Simulation summary

| Crystal | Symmetry | System | Functional | Remark | Result | expt. |
|---|---|---|---|---|---|---|
| RbCoF3 | Pm-3m | - | r²SCAN+rVV10 | with PBEsol+U's ε∞ | highest phonon at Γ with LO-TO splitting 482 cm⁻¹ | - |
| tetragonal Na<sub>2</sub>Ti<sub>2</sub>As<sub>2</sub>O | I4/mmm | - | vdW-DF2 | - | formation energy -1.33 eV/atom | - |
| monoclinic Ca<sub>4</sub>LaO(BO<sub>3</sub>)<sub>3</sub> | Cm | - | r²SCANh | - | lattice constant a 8.138 Å; lattice constant b 16.023 Å; lattice constant c 3.624 Å; cell angle β 101.41 degrees | a = 8.168, b = 16.081, c = 3.63 Å (X-ray diffraction, on the paper's own axes) |
| Tl2TeBr6 | P4/mnc | on the r2SCAN+rVV10 structure | QSGW | - | theoretical least direct gap 3.93 eV | optical gap 2.06 eV (optical) |
| CsCl-type TlI | - | - | B3LYP | - | volume 42.6 Å³/atom | volume 36.99 Å³/atom (diffraction) |
| tetragonal Th<sub>3</sub>Si<sub>2</sub> | P4/mbm | - | DFT-PBEsol | - | formation energy -0.69 eV/atom | formation enthalpy -279.6 kJ/mol, or -0.5796 eV/atom (298 K) |
| orthorhombic Cs<sub>2</sub>ZnGe<sub>3</sub>Te<sub>8</sub> | P2<sub>1</sub>2<sub>1</sub>2<sub>1</sub> | - | r²SCAN+D3 | - | formation energy -0.49 eV/atom | - |
| CaF2 | Fm-3m | - | PBE0 | - | electronic permittivity 2.10 | electronic permittivity 2.036 (extrapolated from visible refractive index, refractive index dispersion) |
| α-Li<sub>3</sub>BO<sub>3</sub> | - | - | r²SCAN+D4 | - | static dielectric constant 6.6 | static permittivity 5 (ceramic, approximate value, microwave frequency) |
| alpha-Nb<sub>2</sub>C | Pnma | - | DFT-PBE | - | formation energy -0.52 eV/atom | Nb2C (phase not stated): formation enthalpy -45.4 kcal/mol, or -0.656 eV/atom (298 K) |
| triclinic Ba<sub>2</sub>B<sub>10</sub>O<sub>17</sub> | P-1 | - | DFT (LDA) | - | lattice constant a 6.647 Å; lattice constant b 9.696 Å; lattice constant c 9.977 Å; cell angle α 76.46 degrees; cell angle β 82.68 degrees; cell angle γ 73.18 degrees | - |
| tetragonal CaC<sub>2</sub> | I4/mmm | - | DFT-r2SCAN | - | formation energy -0.14 eV/atom | formation enthalpy -62.76 kJ/mol, or -0.21682 eV/atom (298 K) |